DFT results

Q: What does PBE+D3 give for hexagonal LuS [P6$_3$mc, No. 186]?
A: The V/N is 25.6 A^3/atom.
Experiment gives LuS (Fm-3m) a volume of 18.82 Å³/atom (diffraction).

Q: What does DFT-r2SCAN give for monoclinic TiNb$_2$TaC$_4$ [P2/m, No. 10] (ε_[100] = +1.5%, uniaxial)?
A: The lattice parameter a is 5.521 Å, the length of lattice vector b is 3.132 Å, the c is 5.436 Å, the crystallographic density D$_x$ is 8.682 g/cm³, the mean nearest-neighbor separation is 2.216 Å and the shortest Nb–neighbor distance in the first coordination shell is 2.231 Å.

Task: estimate the rigid-ion Morse (force field) result for trigonal MgZnO$_2$ [P3m1, No. 156].
Answer: C$_{44}$ 40.75 GPa, Poisson's ratio ν$_H$ in the Hill approximation 0.382, polycrystalline longitudinal sound velocity 6.484 km/s, v$_t$ (polycrystal) 2.838 km/s and elastic-constant Debye temperature T$_D$ 418.6 K

Q: What does DFT-PBEsol give for trigonal NiTe$_2$ [P-3m1, No. 164] (in the PdTe$_2$ lattice)?
A: The electronic density of states near the Fermi level (within about 0.2 eV) is 0.544 states/eV per atom, the average electron speed at the Fermi level is 5.255 10⁵ m/s, the Drude plasma frequency for light polarized along c is 4.446 eV and the ρ$_{0λ}$ along c is 15.79 10⁻¹⁶ Ω m².

Q: What does r²SCAN+D3(BJ) give for Mo3ReS8 [P-6m2]?
A: The electronic density of states near the Fermi level (within about 0.4 eV) is 0.257 states/eV per atom.

Task: estimate the DFT-PBEsol result for cubic Ba$_3$SiO [Pm-3m, No. 221].
Answer: V/N 30.4 A^3/atom

Task: estimate the DFT-PBEsol result for delafossite PdCoO$_2$ (uniaxial [1-100] strain of -4.5%, laterally clamped).
Answer: average electron speed at the Fermi level 5.522 10⁵ m/s, strain-induced change in total energy 23.32 meV/atom and σ$_{uniaxial}$ (tensile > 0) -16.74 GPa

Q: What does rVV10 give for trigonal Ge$_5$C$_7$ [P3m1, No. 156] (-3% biaxial strain parallel to (0001))?
A: The lattice parameter a is 2.890 Å, the c is 18.67 Å, the crystallographic density D$_x$ is 5.498 g/cm³, the mean nearest-neighbor separation is 1.817 Å, the shortest C–neighbor distance in the first coordination shell is 1.496 Å and the distance from carbon to the furthest atom in its first coordination sphere is 1.919 Å.